First-principles data

rhombohedral PtAu (space group R-3m, rhombohedral), (10-10) face, thickness t = 4.1 Å by DFT (PBE) -> density of states within about 0.2 eV of the Fermi level 0.987 states/eV per atom
tetradymite-type Sb2SeTe2 by DFT-LDA -> volume 30 Å³/atom [measured: volume = 30.32 Å³/atom (302 K, diffraction)]
PdSe2 (space group Pa-3), (110) surface, 8.8 Å film by DFT (PBE) -> surface energy 0.5 J/m2
W2MoSi6 (space group C2/m), (110) surface, 8.5 Å film by r2SCAN meta-GGA (remark: doubtful: it includes the strain energy of another functional's geometry) -> surface energy 2.4 J/m2
PbSnOF2 (space group Pmmn), (100) surface, 15.9 Å film by DFT (PBEsol) -> ionization potential 5.9 eV
HfNiSi2 (space group Pmn21) by DFT (PBE) -> density of states within about 0.4 eV of the Fermi level 0.308 states/eV per atom
rhombohedral Zn6S4TeSe (space group R3, rhombohedral) by Stillinger-Weber (force field) -> volume 22 Å³/atom
B6P (space group R-3m), neutral P vacancy, 28-atom cell by DFT-LDA (remark: doubtful: the moment doesn't fit the electron count, so bands are partly filled on this k-mesh) -> net spin moment of the cell 0.889 μB, largest spin moment on one atom 0.555 μB
hcp Co, (0001) face, thickness t = 4.0 Å by DFT (PBEsol) -> magnetic moment 1.7 μB/atom
rock-salt AgCl (space group Fm-3m, cubic), point defect Hg_Ag, with 25% mercury by DFT (PBE) -> theoretical gap between filled and empty levels 0.000 eV
trigonal Cd2MgS3 (space group P3m1, trigonal) by PBEsol+D3(BJ) -> theoretical widest gap near the Fermi level 1.467 eV, theoretical gap between filled and empty levels 1.467 eV
m-HfO2, (010) face, thickness t = 7.7 Å by DFT (PBEsol) -> theoretical band gap 2.0 eV [measured: bulk HfO2 (monoclinic, P21/c): band gap = 5.31 eV (powder, 300 K, diffuse reflectance)]
TiPdSi2 (space group Pmc21), (010) surface, 4.8 Å film by DFT (PBEsol) -> ionization potential 4.8 eV
rhombohedral ordered In0.5Ga0.5S (space group R3m, rhombohedral), nanosheet, 3-layer by vdW-DF (remark: doubtful) -> ionization potential 6.3 eV
body-centered cubic Mo, (110) face, thickness t = 6.6 Å by optB88-vdW (remark: doubtful: it includes the strain energy of another functional's geometry) -> surface energy 3.1 J/m2 [measured: Mo (bcc, Im-3m): mean surface energy = 2.2 J/m²]
tetragonal ordered Hg0.5Cd0.5Te (space group I-42d, tetragonal) by MACE-MPA-0 (machine-learned potential) -> bulk modulus 35 GPa
monoclinic W2MoCrN4 (space group Cm, monoclinic) by SevenNet-l3i5 (machine-learned potential) (remark: without LO-TO splitting) -> highest zone-center phonon 570 cm-1
Cd3HgZnTe5 (space group Cm), (010) surface, 9.1 Å film by DFT (PBE) -> ionization potential 5.1 eV
TiSi2O6 (space group C222), neutral F interstitial, 36-atom cell, from the pure elements by DFT (PBE) -> formation energy -0.1 eV
SnBi2Te4, point defect I_Te (6-fold site) in a sheet, with 6.25% iodine by B3LYP (remark: doubtful) -> net spin moment of the cell 0.500 μB, largest spin moment on one atom 0.021 μB
rock-salt ZrN (space group Fm-3m, cubic), (110) face, thickness t = 6.4 Å by DFT-LDA -> density of states within about 0.2 eV of the Fermi level 0.461 states/eV per atom
h-ScN (space group P63/mmc), Ga substituting for Sc, 1 in 16 by HSEsol -> theoretical widest gap near the Fermi level 1.603 eV, theoretical gap between filled and empty levels 1.603 eV [measured: undoped ScN (Fm-3m): band gap = 0.9 eV]
orthorhombic TaWO4 (space group Cmmm, orthorhombic) by DFT-LDA -> shear modulus (Hill average) 131.7 GPa, Young's modulus (Hill average) 345.7 GPa, Poisson's ratio (Hill average) 0.313
cubic Ni (space group Fm-3m, cubic) by DFT (PBE) -> magnetic moment 0.6 μB/atom [measured: saturation moment per atom = 0.6 μB (fcc)]
B1 InN, (001) face, thickness t = 14.0 Å by DFT (PBEsol) -> work function 4.3 eV
NbSiC2 (space group P3m1), V substituting for Nb (site 2 of 3), 1 in 9 by DFT (PBEsol) -> density of states within about 0.4 eV of the Fermi level 0.370 states/eV per atom
orthorhombic SrSnO3 (space group Imma, orthorhombic), neutral point defect Sr_Sn, 30 atoms per supercell by revPBE+D3(BJ) -> net spin moment of the cell 2 μB, largest spin moment on one atom 0.240 μB
trigonal HfPtSe2Te2 (space group P3m1, trigonal), neutral point defect V_Pt, 24-site supercell, all Δμ = 0 relative to the elemental phases by rVV10 -> formation energy 3.0 eV
tetragonal RbSr3AsSe2 (space group P4/mmm, tetragonal), point defect Te_As, 1/4 substitution by PBE+D3(BJ) -> density of states within about 0.4 eV of the Fermi level 0.233 states/eV per atom
cubic Na (space group Pm-3n, cubic) by PW91 -> density of states within about 0.2 eV of the Fermi level 0.465 states/eV per atom
rhombohedral ordered CdS0.5Se0.5 (space group R-3m, rhombohedral), neutral point defect H_i, 28-site supercell, all Δμ = 0 relative to the elemental phases by DFT (PBEsol) -> formation energy 0.5 eV
tetragonal PtCu2 (space group I4/mmm, tetragonal), (100) face, thickness t = 5.5 Å by PET-OMat-S (machine-learned potential) -> surface energy 1.7 J/m2